First-principles data

compound; symmetry; system; theory; result; expt.
NaScGa2Cl6 (sodium scandium gallium chloride); P21/c; -; r2SCAN+rVV10; formation energy -1.75 eV/atom; -
PbMnCl6 (lead manganese chloride); R-3m; -; r2SCAN+U+rVV10; net magnetic moment 0.00 μB/atom; -
PbGa2I2Br2; C2/m; -; r2SCAN+rVV10; "field gradient Vzz (I) -18.1 ×10²¹ V/m²; field gradient's asymmetry (I) 0.16; quadrupole coupling size (I) 301 MHz; highest NQR line (I) 89.8 MHz; field gradient Vzz (Br) 9.04 ×10²¹ V/m²; field gradient's asymmetry (Br) 0.06"; -
K6HgS4 (potassium mercury sulfide); P63mc; -; r2SCAN+rVV10; "energy above hull 0.0 meV/atom; cohesive energy 2.87 eV/atom; density 2.87 g/cm³; formation energy with spin-orbit coupling -1.182 eV/atom"; -
Zr4SnSb7 (zirconium tin antimonide); Pm; -; r2SCAN; "mean Bader basin volume (Zr) 15.8 Å³; mean Bader basin volume (Sn) 24.5 Å³; mean Bader basin volume (Sb) 28.9 Å³"; -
RbKTe2; P-62m; -; r2SCAN+rVV10; "gap slope with pressure -85.8 meV/GPa; computed gap slope with log volume 1.28 eV; computed least direct gap slope with log volume 0.73 eV; hydrostatic bulk modulus 14.9 GPa"; -
C28H22CuN8O6; P-1; -; r2SCAN+rVV10; "effective density of valence states at 300 K 4.8e+20 per cm³; distance to the next valence band of its spin 0.04 eV; distance to the valence top of the other spin 0.07 eV"; -
intermetallic Pd3Cu12Au; P4/mmm; -; r2SCAN; states at Fermi level with spin-orbit coupling 0.33 per eV per atom; -
Y2IrPt3Si4 (yttrium iridium platinum silicide); P-4m2; -; r2SCAN; "elastic constant (C11) 262 GPa; elastic constant (C12) 116 GPa; elastic constant (C13) 149 GPa; elastic constant (C33) 256 GPa; elastic constant (C44) 80.7 GPa; elastic constant (C66) 83.1 GPa"; -
intermetallic Ba2MgRh; R3m; -; r2SCAN+rVV10; "interband ε2 (3 eV) 8.6; interband ε2 (5 eV) 2.5"; -
intermetallic Sr2Ni3CuSn4; P-4m2; 119Sn Mössbauer resonance; r2SCAN; mean isomer shift against CaSnO3 or SnO2 1.81 mm/s; -
CdFe2I8 (cadmium iron iodide); C2/m; -; r2SCAN+U+rVV10; mean electron effective mass 4.40 m_e; -
intermetallic TiPdPtCu; I-4m2; -; r2SCAN; "mean Bader basin volume (Ti) 9.2 Å³; mean Bader basin volume (Pd) 16.3 Å³; mean Bader basin volume (Pt) 19.5 Å³; mean Bader basin volume (Cu) 11.7 Å³"; -
Li3In2; R-3m; -; r2SCAN; formation energy -0.38 eV/atom; formation enthalpy -130.5 kJ/mol (298 K, solution calorimetry in liquid tin)
Ir3Ge4 (iridium germanide); C2/m; -; r2SCAN; "mean Bader charge (Ir) -0.75 e; mean Bader charge (Ge) 0.57 e"; -
K5BrCl4; R-3m; -; r2SCAN+rVV10; hole mass (in the ab plane) 2.9 m_e; -
Na2BiMoF8 (sodium bismuth molybdenum fluoride); P2/m; -; r2SCAN+U; "nearest neighbours (Mo–F) 2.05 Å; nearest neighbours (Na–F) 2.28 Å; nearest neighbours (Bi–F) 2.31 Å"; -
Fr3KH4 (francium potassium hydride); Cmmm; -; r2SCAN+rVV10 shifted to the HSE06 gap; "refractive index at long wavelengths 1.77; electronic permittivity 3.12; refractive index at 589 nm 1.85; birefringence at long wavelengths 0.006; birefringence at 589 nm 0.008; onset of direct absorption at 1 per μm 2.84 eV"; -
SrAg2ScF8 (strontium silver scandium fluoride); P-1; -; r2SCAN; bulk modulus 49 GPa; -
intermetallic LaNi2Sn2; P21/m; -; r2SCAN; "wavelength (dip in reflectance) 410 nm; reflectance (dip in reflectance) 37 %"; -
intermetallic Ag6Ga2Sn; C2/c; -; r2SCAN; "states at the Fermi level per eV per atom of its element (Ag 4d) 0.050; states at the Fermi level per eV per atom of its element (Ga 4s) 0.10; states at the Fermi level per eV per atom of its element (Ga 4p) 0.43; states at the Fermi level per eV per atom of its element (Sn 5s) 0.080; states at the Fermi level per eV per atom of its element (Sn 5p) 0.38"; -
intermetallic Hf2Fe3Sn; P63/mmc; -; r2SCAN; states at Fermi level with spin-orbit coupling 0.48 per eV per atom; -
LaFeCo3B (lanthanum iron cobalt boride); P6/mmm; -; r2SCAN; "permittivity at 633 nm (ε1) 4.5; permittivity at 633 nm (ε2) 25"; -
Cs2Ni3Te4 (cesium nickel telluride); Fmmm; -; r2SCAN+rVV10; "hole mass (along b) 0.58 m_e; hole mass (along a) 0.59 m_e; hole mass (along c) 22 m_e"; -